* trigonal Pd2Sn3 intermetallic (P-3m1): GGA-PBEsol ΔE_f -0.37 eV atom⁻¹
* monoclinic Cu5Pb intermetallic (C2/m): RPA@r2SCAN ΔE_f 0.12 eV atom⁻¹
* monoclinic Y2CoIr2Rh intermetallic (C2/m): DFT-LDA (remark: doubtful: it includes the strain energy of another functional's geometry) ΔE_f -0.69 eV atom⁻¹
* monoclinic barium hafnium zirconium oxide (Ba2Hf2ZrO8) (C2/m): DFT-LDA (remark: doubtful: it includes the strain energy of another functional's geometry) ΔE_f -3.66 eV atom⁻¹
* tetragonal Sc2Hf2Pd9Pt3 intermetallic (I4/mmm): PET-OMat-S (machine-learned potential) ΔE_f -0.95 eV atom⁻¹
* orthorhombic Fr3RbAu4 intermetallic (Pmmm): r²SCAN ΔE_f -0.30 eV atom⁻¹
* trigonal LiGeBiS3 (P3m1): MACE-MPA-0 (machine-learned potential) ΔE_f -0.56 eV atom⁻¹
* rhombohedral Cd2Zn3STe4 (R3m): vdW-DF2 (remark: doubtful: it includes the strain energy of another functional's geometry) ΔE_f -0.46 eV atom⁻¹
* tetragonal ReNi4 intermetallic (I4/m): HSE ΔE_f 0.10 eV atom⁻¹
* Hf2VIn (P4/mmm): SevenNet-l3i5 (machine-learned potential) (remark: doubtful: it relaxed to a cell whose proportions differ from the given one's by over 8%) ΔE_f -0.15 eV atom⁻¹
* tetragonal calcium nickel cobalt carbide (CaNiCoC2) (I-4m2): r²SCAN ΔE_f 0.03 eV atom⁻¹
* Hf2BiAs (R-3m): SCAN+rVV10 ΔE_f -0.60 eV atom⁻¹
* orthorhombic Cu2SbSn (Cmmm): LAK (remark: doubtful: it includes the strain energy of another functional's geometry) ΔE_f 0.41 eV atom⁻¹
* cubic YAuPd4 intermetallic (F-43m): PET-OMat-S (machine-learned potential) ΔE_f -0.60 eV atom⁻¹
* rhombohedral cesium hexafluorobromate (R-3m): HSE ΔE_f -1.46 eV atom⁻¹
* tetragonal zirconium molybdenum silicide (ZrMoSi) (I4/mmm): GGA-PBEsol ΔE_f -0.70 eV atom⁻¹
* Cr2Ti3Hf2N7 (R3m): GGA-PBEsol ΔE_f -1.49 eV atom⁻¹
* trigonal lutetium aluminum oxide (Lu9Al3O2) (P-3m1): BEEF-vdW (remark: doubtful: it includes the strain energy of another functional's geometry) ΔE_f -0.93 eV atom⁻¹
* tetragonal tin zinc telluride (Sn4ZnTe5) (I4): HSE (remark: doubtful: it includes the strain energy of another functional's geometry) ΔE_f -0.25 eV atom⁻¹
* ScMn2Ge4 (I4/mmm): MACE-MPA-0 (machine-learned potential) ΔE_f -0.17 eV atom⁻¹
* cubic V12Sn2SiGe (Fm-3): PET-OMat-S (machine-learned potential) ΔE_f -0.22 eV atom⁻¹
* monoclinic Nb2CrMn3Co6 intermetallic (C2/m): GGA-PBEsol ΔE_f 0.02 eV atom⁻¹
* Y2Co2In (P4/mbm): DFT-LDA (remark: doubtful: it includes the strain energy of another functional's geometry) ΔE_f -0.32 eV atom⁻¹
* tetragonal ordered Ti0.8Zr0.2Fe (P4/mmm): HSE ΔE_f 0.06 eV atom⁻¹
* Ta3VC4 (Pm-3m): DFT-LDA (remark: doubtful: it includes the strain energy of another functional's geometry) ΔE_f -0.59 eV atom⁻¹
* monoclinic ScNb4 intermetallic (C2/m): HSE ΔE_f 0.11 eV atom⁻¹
* tetragonal Ta5Ga3 intermetallic (I4/mcm): PET-MAD-S 1.6 (machine-learned potential) ΔE_f -0.32 eV atom⁻¹; vs experiment: formation enthalpy = -226.4 kJ/mol (powder, direct synthesis calorimetry at 1373 K)
* tetragonal magnesium indium germanide (Mg4In3Ge) (P4/mmm): AM05 ΔE_f -0.12 eV atom⁻¹
* MgSnS3 (C2/c): HSE (remark: doubtful: it includes the strain energy of another functional's geometry) ΔE_f -0.81 eV atom⁻¹
* orthorhombic LiCuAlGaSe4 (Ama2): GGA-PBEsol ΔE_f -0.73 eV atom⁻¹
* hexagonal Mn5Co intermetallic (P-62m): GGA-PBEsol ΔE_f -0.05 eV atom⁻¹
* orthorhombic barium cobalt gold nitride (Ba2CoAuN2) (Pmmm): HSE ΔE_f -0.40 eV atom⁻¹